Calculated properties

crystal  space group  system  theory  mean atomic volume [Å³/atom]  measured
indium gallium telluride In3GaTe4  I422  -1.5% (110) biaxial strain  r²SCAN  31.5  -
Si  Ia-3  +3% (001) biaxial strain  GGA-PBEsol  18.8  unstrained Si (Ia-3): volume = 18.26 Å³/atom (diffraction)
PtAu  P-6m2  -0.5% uniaxial strain along [0001]  EAM (force field)  16.1  -
AgSe  Fm-3m  -  PET-OMAD-S (machine-learned potential)  19.5  -
zirconium titanium nitride Zr2TiN3  C2/m  -1.6% strain applied along the [010] axis  PET-MAD-S 1.6 (machine-learned potential)  11.2  -
Mg3AsH3  Pm-3m  -  GGA-PBEsol  16.8  -
Bi4AsO4I  C2/m  +0.75% strain applied along the [100] axis  PBEsol+D3(BJ)  19.3  -
indium gallium aluminum antimonide InGa3AlSb5  R3m  +2% (0001) biaxial strain  revTPSS  31.0  -